Calculated properties

crystal	symmetry	experiment	functional	remark	result
aluminate sodalite WAl6Ca4O16	I-43m, no. 217	a = 9.29 Å (diffraction)	HSE06+D3	D3 may have made this false	unit-cell edge length a 9.299 Å
potassium tetracyanozincate	Fd-3m, no. 227	a = 12.5 Å (spinel)	optB86b-vdW	-	unit-cell edge length a 12.477 Å
ferrous sulfate	Pnma, no. 62	a = 8.704, b = 6.801, c = 4.787 Å (293 K, diffraction, on the paper's own axes)	DFT (PBEsol)	-	unit-cell edge length a 8.690 Å; unit cell dimension b 6.693 Å; unit-cell edge length c 4.815 Å
NaB3O5	P21/c	-	DFT (PBE)	-	unit-cell edge length a 9.224 Å; unit cell dimension b 11.126 Å; unit-cell edge length c 12.223 Å; beta 91.10 °
D024 ZrPd3	P63/mmc	a = 5.612, c = 9.232 Å (D0_24)	r2SCANh	-	unit-cell edge length a 5.632 Å; unit-cell edge length c 9.254 Å
YbAs	Fm-3m	a = 5.698 Å (NaCl type)	HSE06+D3	-	unit-cell edge length a 5.680 Å
jalpaite (CuAg3S2)	-	a = 8.671, c = 11.757 Å (jalpaite, 298 K)	r2SCAN0	-	unit-cell edge length a 8.721 Å; unit-cell edge length c 11.800 Å
Ti2GaN	P63/mmc	a = 3.003 Å (hexagonal)	r2SCAN+D4	-	unit-cell edge length a 2.990 Å; unit-cell edge length c 13.211 Å